Computed values

compound & space group & case & theory & remark & calculated energy gap [eV] & lab value \\
\hline
CsPbI$_2$Br perovskite & P4/mmm & - & DFT-PBE & - & 1.5 & - \\
hexagonal Hg & P6$_3$/mmc & (11$\bar{2}$0) surface plane, 21.1 Å slab & DFT-PBEsol & - & 0.0 & bulk Hg (solid): band gap = 0 eV (a metal, no gap) \\
AlB$_2$ & - & (10$\bar{1}$1) surface slab, ~12 Å thick, outermost Al replaced by Zr & DFT-PBE & - & 0.0 & - \\
orthorhombic HfTaSi & Ima2 & (010) surface plane, 9.5 Å slab & DFT-PBEsol & - & 0.0 & - \\
rhombohedral CuZnSe$_2$ & R3m & (11$\bar{2}$0) surface plane, 7.9 Å slab & DFT-PBE & - & 0.0 & - \\
SnSSe & P-3m1 & sheet, 4 layers & PBE+D3(BJ) & - & 0.8 & SnSSe (alloy, P-3m1): band gap = 1.59 eV (nanostructure, diffuse reflectance) \\
NbMo & - & (100) surface slab, ~8 Å thick, outermost Mo replaced by Re & DFT-PBEsol & - & 0.0 & - \\
trigonal LiCrPBr & P3m1 & (11$\bar{2}$0) surface plane, 3.5 Å slab & DFT-PBEsol & - & 0.0 & - \\
wurtzite CdTe & P6$_3$mc & (10$\bar{1}$0) surface plane, 7.9 Å slab & HSE06@PBE & - & 2.1 & CdTe (P63mc): band gap = 1.47 eV (film, UV-Vis absorption) \\
alpha-Tb & - & (0001) surface plane, 5.8 Å slab & DFT-PBEsol & not the ground state & 0.0 & bulk Tb (P63/mmc): band gap = 0 eV (a metal, no gap) \\
zinc-blende HfC & F-43m & (110) surface, 3.6 Å film & DFT-PBEsol & - & 0.6 & - \\
orthorhombic ordered Ge$_{1.5}$Si$_{1.5}$N$_4$ & Imm2 & - & revTPSS & - & 2.1 & - \\
beta-Li$_2$SO$_4$ & - & - & DFT (LDA) & - & 5.9 & - \\
ScAlO3 & C2/m & - & DFT (LDA) & - & 3.9 & - \\
alpha-SnS & Pnma & (110) surface, 3.8 Å film & PBE0@PBE & - & 2.3 & bulk SnS (orthorhombic, Pnma): band gap = 1.08 eV \\
rhombohedral ordered ZnS$_{0.5}$Te$_{0.5}$ & R3m & (11$\bar{2}$0) surface plane, 4.0 Å slab & DFT-PBEsol & - & 2.7 & bulk ZnS0.5Te0.5 (alloy): band gap = 2.36 eV \\
Sn$_3$Se$_4$S$_2$ & - & atomically thin sheet & HSE03 & - & 1.6 & - \\
rhombohedral ordered Hg$_{0.5}$Zn$_{0.5}$S & R3m & - & DFT-PBE & - & 0.5 & - \\
hexagonal WSn$_2$ & P6$_2$22 & (0001) surface plane, 12.5 Å slab & HSEsol & - & 0.0 & - \\
rhombohedral FePd & R$\bar{3}$m & (10$\bar{1}$0) surface plane, 6.3 Å slab & AM05 & - & 0.0 & - \\
Au$_3$Cu & - & (111) surface slab, film thickness ~9 Å & optB86b-vdW & - & 0.0 & - \\
orthorhombic YSc$_2$InAlN$_5$ & Imm2 & (010) surface plane, 9.2 Å slab & DFT-HSE06 & - & 2.1 & - \\
tetragonal ordered K$_{0.25}$Na$_{0.75}$InTe$_2$ & P422 & - & DFT-PBEsol & - & 0.6 & - \\
tetragonal ordered Sn$_{0.5}$Si$_{0.5}$O$_2$ & P$\bar{4}$2$_1$m & (100) surface plane, 9.1 Å slab & DFT-r2SCAN & - & 2.7 & - \\